Calculated properties

compound; space group; case; functional; remark; result; observed
Pb2SeTe; P4/mmm; P substituting for Se (site 1 of 2), 1 in 6; HSEsol; -; "calculated maximum bandgap in the neighbourhood of the Fermi energy 0.532 eV; calculated highest occupied to lowest unoccupied eigenvalue gap 0.000 eV"; undoped PbSe0.5Te0.5 (alloy, Fm-3m): band gap 0.3 eV (300 K, optical gap)
monoclinic Pd2P2O7 (palladium(II) diphosphate); C2/c, monoclinic; Au-on-Pd substitution (site 2 of 2), substituted fraction x = 1/8; HSE06; -; "calculated maximum bandgap in the neighbourhood of the Fermi energy 2.253 eV; calculated highest occupied to lowest unoccupied eigenvalue gap 2.253 eV; total magnetic moment per cell 1 μB; maximum site-projected spin moment 0.600 μB"; -
orthorhombic Ag2 Sn1 Te3; Fdd2, orthorhombic; Bi-on-Te substitution (site 1 of 3), substituted fraction x = 1/12; HSE06; -; "calculated maximum bandgap in the neighbourhood of the Fermi energy 0.223 eV; calculated highest occupied to lowest unoccupied eigenvalue gap 0.000 eV"; undoped Ag2 Sn1 Te3 (phase not stated): band gap 0.08 eV (electrical)
tetragonal SiO2 (silicon(IV) oxide); I41/amd, tetragonal; -; PBEsol; -; "calculated maximum bandgap in the neighbourhood of the Fermi energy 5.729 eV; calculated highest occupied to lowest unoccupied eigenvalue gap 5.729 eV"; SiO2 (phase not stated): band gap 9.0 eV (indirect)
dinickel orthosilicate spinel; -; W-on-Ni substitution, 12.5% W doping; HSE06; doubtful; calculated maximum bandgap in the neighbourhood of the Fermi energy 1.138 eV; -
trigonal Pt1 Se8 Sn1 Zr2; P3m1, trigonal; neutral Se self-interstitial, supercell of 36 atoms; B3LYP; -; "calculated maximum bandgap in the neighbourhood of the Fermi energy 0.928 eV; calculated highest occupied to lowest unoccupied eigenvalue gap 0.928 eV"; -
LiNbO3-type magnesium titanium trioxide; -; Sn-on-Mg substitution, substituted fraction x = 1/8; r2SCAN; -; "calculated maximum bandgap in the neighbourhood of the Fermi energy 2.682 eV; calculated highest occupied to lowest unoccupied eigenvalue gap 1.127 eV"; undoped MgTiO3 (R-3): band gap 3.7 eV (298 K)
monoclinic As5 Ga7 P2; Cm, monoclinic; -; HSE06; -; "calculated maximum bandgap in the neighbourhood of the Fermi energy 1.726 eV; calculated highest occupied to lowest unoccupied eigenvalue gap 1.726 eV"; -
orthorhombic Cd1 O3 Sr2; Immm, orthorhombic; neutral F in an interstitial position, supercell of 30 atoms; r2SCANh; -; "calculated maximum bandgap in the neighbourhood of the Fermi energy 1.927 eV; calculated highest occupied to lowest unoccupied eigenvalue gap 1.400 eV; total magnetic moment per cell 1 μB; maximum site-projected spin moment 0.651 μB"; -
orthorhombic Nb1 O10 Ta2 V1; Amm2, orthorhombic; -; RS-DDH; -; "calculated maximum bandgap in the neighbourhood of the Fermi energy 4.149 eV; calculated highest occupied to lowest unoccupied eigenvalue gap 4.149 eV"; -
rhombohedral Hf1 Mg1 O6 Y2; R3, rhombohedral; S-on-O substitution (site 1 of 2), substituted fraction x = 1/24; DD-RSH-CAM; -; "calculated maximum bandgap in the neighbourhood of the Fermi energy 6.827 eV; calculated highest occupied to lowest unoccupied eigenvalue gap 6.827 eV"; -
monoclinic Ba2 O3 Zn1; C2/c, monoclinic; -; vdW-DF3-opt2; -; "calculated maximum bandgap in the neighbourhood of the Fermi energy 2.818 eV; calculated highest occupied to lowest unoccupied eigenvalue gap 2.818 eV"; -